Simulation summary

| Compound | Space group | Case | experimental value | Functional | Result |
|---|---|---|---|---|---|
| DyCo4P2 (dysprosium cobalt phosphide) | P42/mnm | - | - | GGA-PBE | a 7.060 Å; lattice parameter c 3.539 Å |
| Pt4Tl2Bi3I3 | - | sheet | - | r²SCAN | a 7.929 Å; b 14.39 Å; avg. NN distance rNN 2.761 Å; geometric thickness (center to center of the outermost atoms) 3.435 Å |
| Cs2ClBr | P4/mmm | +2.4% biaxial strain in the (001) plane | - | GGA-PBEsol | a 4.253 Å; lattice parameter c 8.236 Å; D_calc 4.249 g/cm^3; avg. NN distance rNN 3.625 Å; distance from cesium to the closest atom in its first coordination shell 3.606 Å; largest Cs–ligand distance in the first coordination shell 4.256 Å |
| CaCuSnO4 (calcium copper tin oxide) | I4mm | at p = 3 GPa | - | GGA-PBEsol | a 3.748 Å; lattice parameter c 11.36 Å; D_calc 5.958 g/cm^3; avg. NN distance rNN 2.033 Å; distance from oxygen to the closest atom in its first coordination shell 1.879 Å; largest O–ligand distance in the first coordination shell 2.286 Å |
| Pb4C3Ge | Amm2 | - | - | r²SCAN | a 3.873 Å; b 7.984 Å; lattice parameter c 11.35 Å; D_calc 8.871 g/cm^3; avg. NN distance rNN 2.367 Å; distance from carbon to the closest atom in its first coordination shell 2.291 Å |
| Cs3CoBr5 (cesium cobalt bromide) | I4/mcm | ferromagnetically ordered | Cs3CoBr5 (I4/mcm): a = 9.46, c = 15.04 Å (single crystal, 4.2 K, single-crystal neutron diffraction) | GGA-PBE | a 9.883 Å; lattice parameter c 15.30 Å; D_calc 3.811 g/cm^3; avg. NN distance rNN 2.980 Å |
| NbSnS2 | P63/mmc | at 1.5 GPa | NbSnS2 (P63/mmc) at ambient pressure: a = 3.324, c = 17.37 Å (diffraction), density 5.51 g/cm³ (X-ray density, X-ray powder diffraction) | r²SCAN | a 3.318 Å; lattice parameter c 17.32 Å; D_calc 5.545 g/cm^3; avg. NN distance rNN 2.544 Å; distance from niobium to the closest atom in its first coordination shell 2.468 Å; largest Nb–ligand distance in the first coordination shell 2.468 Å |
| VPdGe (vanadium palladium germanide) | P4/nmm | - | - | r²SCAN | a 3.670 Å; lattice parameter c 6.618 Å; D_calc 8.570 g/cm^3; avg. NN distance rNN 2.585 Å |
| Mo3SnS8 (molybdenum tin sulfide) | Imm2 | - | - | PBE+D3(BJ) | a 3.227 Å; b 23.83 Å; lattice parameter c 5.797 Å; D_calc 4.940 g/cm^3; avg. NN distance rNN 2.426 Å |
| Cu2FeGeS4 | Fmm2 | - | Cu2FeGeS4 (tetragonal, I-42m): density 4.25 g/cm³ (experimental density) | GGA-PBE | a 7.526 Å; b 7.527 Å; lattice parameter c 10.59 Å; D_calc 4.248 g/cm^3; avg. NN distance rNN 2.298 Å; distance from iron to the closest atom in its first coordination shell 2.297 Å |
| hexagonal BaVSe3 | P63/mmc | (0001) plane strained biaxially by -1% | unstrained BaVSe3 (P63/mmc): a = 6.999, c = 5.862 Å (diffraction) | GGA-PBE | a 6.942 Å; lattice parameter c 6.025 Å; D_calc 5.617 g/cm^3; avg. NN distance rNN 2.707 Å; distance from vanadium to the closest atom in its first coordination shell 2.516 Å; largest V–ligand distance in the first coordination shell 2.516 Å |
| PtNi3SiGe3 | Pm | (001) plane strained biaxially by +0.8% | - | GGA-PBEsol | a 5.403 Å; b 3.503 Å; lattice parameter c 5.790 Å; D_calc 9.351 g/cm^3; avg. NN distance rNN 2.358 Å; distance from nickel to the closest atom in its first coordination shell 2.316 Å |
| intermetallic RuIrCu6Al8 | Cmmm | under uniaxial strain of +1% in the [100] direction | - | GGA-PBE | a 6.071 Å; b 22.93 Å; lattice parameter c 3.100 Å; D_calc 6.852 g/cm^3; avg. NN distance rNN 2.582 Å; distance from copper to the closest atom in its first coordination shell 2.575 Å |
| Cu2BiSb | P-6m2 | -1% biaxial strain in the (0001) plane | - | GGA-PBE | a 4.267 Å; lattice parameter c 5.223 Å; D_calc 9.232 g/cm^3; avg. NN distance rNN 2.655 Å; distance from antimony to the closest atom in its first coordination shell 2.767 Å; largest Sb–ligand distance in the first coordination shell 2.767 Å |
| Sn3SeTe2 | C2/m | under uniaxial strain of -0.8% in the [010] direction | - | r²SCAN | a 7.668 Å; b 13.18 Å; lattice parameter c 7.671 Å; D_calc 6.266 g/cm^3; avg. NN distance rNN 3.071 Å; distance from tin to the closest atom in its first coordination shell 3.031 Å |
| intermetallic Co5PdNi | Cm | (001) plane strained biaxially by -2% | - | GGA-PBE | a 8.259 Å; b 2.503 Å; lattice parameter c 7.756 Å; D_calc 9.578 g/cm^3; avg. NN distance rNN 2.475 Å; distance from palladium to the closest atom in its first coordination shell 2.503 Å |